First-principles data

According to DFT-PBEsol, Li2Al3Ag3 [Pmmn] (2 + 2 superlattice) has a formation energy of -0.16 eV per atom. At the DFT (LDA) level, TiPtSi [F-43m] shows a ρ_calc of 9.174 g/cm^3, a mean nearest-neighbour (NN) spacing of 2.516 Å, a lattice parameter a of 5.811 Å and a mean bond length at the Si site for 4-fold coordination of 2.516 Å. At the DFT-r2SCAN level, ordered PbSnTe0.5S0.5Se [P4/mmm, #123] (superlattice with 1/1 periodicity) shows a formation energy of -0.47 eV per atom. At the PBE+D3(BJ) level, a sheet of AuInSe2 (parallel-stacked bilayer, Au on top of Se) shows a lattice parameter a of 4.326 Å, a mean nearest-neighbour (NN) spacing of 2.581 Å, a separation of the outermost nuclei along the surface normal of 10.54 Å and a center-to-center interlayer distance of 6.834 Å. At the DFT (LDA) level, CNNbW [Pmm2, #25] shows a N(E) within ~0.4 eV of E_F of 0.159 states/eV per atom. At the DFT (LDA) level, a sheet of C (bilayer, parallel stacking, C above a hollow site) (remark: doubtful) shows a work function of 4.53 eV. At the r2SCAN+rVV10 level, YTaSi2 [Pmc21] shows a N(E) within ~0.4 eV of E_F of 0.300 states/eV per atom. At the r2SCAN+SOC level, Th2N2BrCl [P21/m] (2 + 2 superlattice) shows a conduction-band effective mass of 0.70 mₑ. At the PET-MAD-S 1.6 (machine-learned potential) level, ordered ZnTe0.25S0.25Se0.5 [P3m1, #156] (superlattice with 1/1 periodicity) shows a Voigt–Reuss–Hill shear modulus of 28.85 GPa, a polycrystalline Young's modulus (Hill) of 74.49 GPa, an elastic modulus C11 of 98.42 GPa, an elastic modulus C12 of 42.03 GPa, an elastic modulus C13 of 33.81 GPa and an elastic modulus C33 of 118.6 GPa. According to PET-OMat-S (machine-learned potential), HfVO4 [I-4m2] has an average volume per atom of 12.8 Å^3/atom. At the DFT-PBE level, CCdSeTi [Pmm2, #25] shows a lattice parameter a of 3.550 Å, a b-axis length of 3.968 Å, a lattice parameter c of 5.719 Å, a ρ_calc of 5.180 g/cm^3, a mean nearest-neighbour (NN) spacing of 2.190 Å and a mean bond length at the Cd site for 2-fold coordination of 2.253 Å. According to DFT-PBEsol, ordered Sn0.25Ge0.25Si0.5O2 [Pm, #6] (superlattice with 2/2 periodicity) has a conduction-band effective mass of 0.33 mₑ. At the PBE+D3(BJ)+SOC level, a sheet of GaCBr (two layers, parallel, Br over Br) shows a calculated E_gap of 0.00 eV. According to SevenNet-0 (machine-learned potential), InY2 [P63/mmc, #194] has a formation energy of -0.41 eV per atom. At the DFT (LDA) level, a sheet of NbSSe (bilayer, parallel stacking, Se above a hollow site) (remark: doubtful) shows a work function of 6.05 eV. According to DFT-PBEsol, Co2CuNi [P2/m, #10] has a formation energy of 0.10 eV per atom. At the DFT (LDA) level, a sheet of O2Pt (180°-twisted bilayer, O-on-O stacking) shows a binding energy per unit area between the two layers of 0.053 J m-2. According to DFT-PBE, ordered Si0.5Ge0.5O2 [Cmmm, #65] (superlattice with 1/1 periodicity) has a mean bond length at the Si site for 6-fold coordination of 1.813 Å. According to PET-OMAD-S (machine-learned potential), alpha-GaN has an average volume per atom of 11.4 Å^3/atom. In experiments on GaN (P63mc), the volume is 11.52 Å³/atom (diffraction). At the DFT-PBE level, Fe2Pt4CuNi [Pmma] (2 + 2 superlattice) shows a mean bond length at the Cu site for 12-fold coordination of 2.710 Å. According to DFT-PBE, Ag2O [Fm-3m, #225] (remark: doubtful: it includes the strain energy of another functional's geometry) has a formation energy of 0.23 eV per atom. In experiments on Ag2O (Pn-3m), the formation enthalpy is -31.05 kJ/mol (298.15 K). According to DFT-r2SCAN, ordered Sn0.5Ge0.25Si0.25O2 [Cmmm, #65] has an average volume per atom of 10.3 Å^3/atom. At the DFT-PBEsol level, NbRu2Ti [P4/mmm, #123] shows a N(E) within ~0.4 eV of E_F of 0.724 states/eV per atom. At the DFT-PBEsol level, Co2Fe2NiPd [P3m1, #156] (superlattice with 1/1 periodicity) shows a calculated E_gap of 0.00 eV.